Ge2STe (space group Cm), -2.25% biaxial strain in the (100) plane, other dimensions held
functional: DFT (LDA)
average distance from each atom to its closest neighbor: 2.565 angstrom
shortest Ge nearest-neighbour distance: 2.484 angstrom
largest Ge–ligand distance in the first coordination shell: 3.015 angstrom

NaY2FeO6 (space group R-3), +3% [0001] uniaxial strain
functional: DFT-PBEsol
net magnetization: 0.30 μB per atom

HfPd2Te4Se2 (space group P3m1), (0001)-plane biaxial strain: +0.8%
functional: vdW-DF-cx
density of states N(E) averaged over approximately EF ± 0.2 eV: 0.487 states/eV per atom

SbNbTe4 (space group Cmmm)
functional: DFT-r2SCAN
density of states N(E) averaged over approximately EF ± 0.2 eV: 0.382 states/eV per atom

YSc4N5 (space group I4/m)
functional: PET-OMat-S (machine-learned potential)
elastic tensor component C44: 148.8 GPa
Poisson's ratio (Voigt–Reuss–Hill average): 0.194
longitudinal wave speed cL in a polycrystal: 8.976 km s⁻¹
polycrystalline shear wave velocity: 5.532 km s⁻¹
Debye temperature ΘD from the average sound velocity: 789.3 K

MgAl (space group R-3m)
functional: SCAN
ΔHf: 0.02 eV/atom

Na3Pb2 (space group C2/m), +4.5% shear, axes [001] and [010]
functional: DFT (LDA)
elastic strain energy: 2.133 meV atom⁻¹
shear stress τ: 0.508 GPa

ordered Ta0.5Nb0.5N (space group P3m1)
functional: DFT-PBE
density of states N(E) averaged over approximately EF ± 0.2 eV: 0.247 states/eV per atom

ordered In0.5Ga0.5N (space group P3m1), (10-10)-plane biaxial strain: +0.5%
functional: HSE06@PBE
computed minimum direct energy gap: 1.098 eV
experiment: In0.5Ga0.5N (alloy, wurtzite, P63mc): band gap 1.75 eV (film, 295 K, optical absorption)

Al4As3Sb (space group Cm), +3% biaxial strain in the (010) plane
functional: DFT (LDA)
V/N: 24.8 Å³/atom

ordered InAl0.5Ga0.5O3 (space group Cm)
functional: WC
computed minimum direct energy gap: 1.827 eV

VTaO4 (space group Cmmm), at 20 GPa
functional: AM05
density of states N(E) averaged over approximately EF ± 0.2 eV: 0.566 states/eV per atom
spin polarization around the Fermi energy: 86.20 %
maximum local spin moment: 1.426 μB

Cd3SnTe4 (space group I4/mmm)
functional: DFT-r2SCAN
ΔHf: -0.37 eV/atom

ordered In0.75Ga0.25As (space group Amm2), external pressure of 6 GPa
functional: PBEsol+D3(BJ)
computed electronic band gap: 0.00 eV
experiment: In0.75Ga0.25As (alloy, F-43m) at ambient pressure: band gap 0.57 eV (12 K, band-to-band photoluminescence peak)

ordered Cs0.5Rb0.5Br4 (space group Pc)
functional: PET-OMat-S (machine-learned potential)
V/N: 41.5 Å³/atom

Tl2SnCl6 (thallium hexachlorostannate) (space group Fm-3m), (110) biaxial strain, ε∥ = +1.6%, ε⊥ = 0
functional: DFT-PBE
electron effective mass: 0.59 m_0

CuPt-ordered InGaP2 (space group R3m), at 1.5 GPa
functional: DFT-PBEsol
frequency of the lowest Γ-point optical mode (negative values denote imaginary frequencies): 60.04 cm-1

monoclinic lithium metavanadate
functional: PET-MAD-S 1.6 (machine-learned potential)
V/N: 11.6 Å³/atom

LaPb2NbO6 (space group Amm2)
functional: MACE-MPA-0+D3(BJ) (machine-learned potential)
remark: without LO-TO splitting
highest optical phonon frequency at Γ: 782 cm-1

perovskite-type YRh3B (space group Pm-3m), +4.5% biaxial strain in the (110) plane
functional: SCAN
computed electronic band gap: 0.00 eV
experiment: unstrained YRh3B (Pm-3m): band gap 0 eV (a metal, no gap)

Pb3Zr2TiO9 (space group Amm2)
functional: AM05
electron effective mass: 1.78 m_0

NbWSSe3 (space group P3m1)
functional: DFT-r2SCAN
computed electronic band gap: 0.00 eV

Y2In2AlN5 (space group R-3m)
functional: DFT-PBEsol
harmonic mean of the directional hole effective masses: 0.622 m_0

MoSeS (molybdenum sulfoselenide) (space group C2/m), (100)-plane biaxial strain: +1%
functional: GFN1-xTB (tight binding)
remark: doubtful: it relaxed to a cell whose proportions differ from the given one's by over 8%
V/N: 19.4 Å³/atom